trigonal ZnBeSe<sub>2</sub> (P3m1); PBEsol; average volume per atom 20 Å³ per atom
AgInSb2 (P-6m2); SCAN; average volume per atom 26 Å³ per atom
trigonal ZnCdMg<sub>4</sub>O<sub>6</sub> (P-3m1); PBEsol; average volume per atom 10 Å³ per atom
rhombohedral GaIn<sub>2</sub>YO<sub>6</sub> (R3), ε_[1-100] = +2%, uniaxial; PET-OMat-S+D3(BJ) (machine-learned potential); average volume per atom 13 Å³ per atom
A15 AlMo<sub>3</sub> (Pm-3n), -1.2% isotropic strain within the (001) plane; PET-OMAD-S (machine-learned potential); average volume per atom 15 Å³ per atom
cubic TiCoLu<sub>2</sub>O<sub>6</sub> (Fm-3m); PET-OMat-S (machine-learned potential); average volume per atom 11 Å³ per atom
tetragonal MgLiRbF<sub>4</sub> (P4/mmm), under an applied pressure of 8 GPa; PBEsol; average volume per atom 13 Å³ per atom
T2-Al<sub>2</sub>MgC<sub>2</sub>, -0.8% isotropic strain within the (11-20) plane; PET-OMat-S (machine-learned potential); average volume per atom 11 Å³ per atom; vs lab value: unstrained Al2MgC2 (P-3m1): volume 11.49 Å³/atom (298 K, diffraction)
Ta3VO10 (Pm), +1% biaxial strain in the (001) plane; SevenNet-0 (machine-learned potential); average volume per atom 14 Å³ per atom
Mo2SSeTe2 (P3m1, no. 156); rev-vdW-DF2; average volume per atom 22 Å³ per atom
tetragonal TiWO<sub>4</sub> (P-42<sub>1</sub>m), +3% isotropic strain within the (001) plane; CHGNet 0.3.0 (machine-learned potential) (remark: doubtful: it relaxed to a cell whose proportions differ from the given one's by over 8%); average volume per atom 12 Å³ per atom
monoclinic ZnPb<sub>2</sub>S<sub>2</sub>Se (Cm); PBE (remark: doubtful: the cell's symmetry or starting geometry may have kept it from a lower structure); average volume per atom 25 Å³ per atom